Formula, Space group, Case, observed, Method, Remark, Calculated lowest direct bandgap [eV]
(100) InGa2Sb3 surface, I-4m2, 6.6 Å thick film, -, DFT-LDA, doubtful: the gap is so narrow that the bands may be crossed or inverted, 0.233
HfGeO4 (hafnium germanate), I4_1/a, "(101) facet, 8.8 Å thick film", -, DFT (PBEsol), -, 3.413
MgZnSSe, P3m1, -, -, PBE0@PBE, -, 3.495
Mg6SiGe2, Immm, "(001) surface, 20.2 Å film", -, DFT (PBE), -, 0.454
YCl3 (yttrium chloride), C2/m, -, -, HSE06@PBE, -, 6.203
(001) anatase-type tin dioxide surface, -, 10.4 Å thick film, bulk SnO2 (P42/mnm): band gap = 3.5 eV (approximate), HSE06 hybrid DFT, "doubtful: the step to a band edge, which was taken from another method's bands, may not hold here", 1.202
(11-20) InAlPAs surface, R3m, 4.1 Å thick film, -, WC, -, 2.068
(10-10) SiGe5C6 surface, P31m, 9.5 Å thick film, -, HSE06 hybrid DFT, -, 1.216
SiGe, Ama2, -, -, r2SCAN meta-GGA, -, 0.675
RbBa2PCl2, P-6m2, -, -, DFT (PBEsol), -, 1.321
(11-20) Rb2PdC2 surface, P-3m1, 8.0 Å thick film, "bulk Rb2PdC2 (P-3m1): smallest direct gap = 2.77 eV (powder, diffuse reflectance)", HSE06@PBE, -, 1.936
Cd2ZnS2Se, Cm, -, -, HSE06@PBE, -, 2.055